First-principles data

Task: estimate the r2SCAN result for Cr₂NiSb₃ (R32).
Answer: largest atomic moment 3.15 μB, magnetisation 0.00 T, size of the spin polarisation at Fermi level 0.0 % and lead of parallel spins over the best other order -184 meV per magnetic atom

In the lab, Mn3As2 (C2/m) shows an ordered moment of 4.48 μB (for Mn, give or take 0.13, the largest of four Mn sites, at 3 K, by neutron diffraction, on a powder) and a saturation moment per atom of 0.1938 μB (magnetometry).
Task: estimate the r2SCAN result for Mn₃As₂ (P4̄m2).
Answer: largest atomic moment 3.94 μB, magnetisation 0.00 T, size of the spin polarisation at Fermi level 0.0 % and lead of parallel spins over the best other order -365 meV per magnetic atom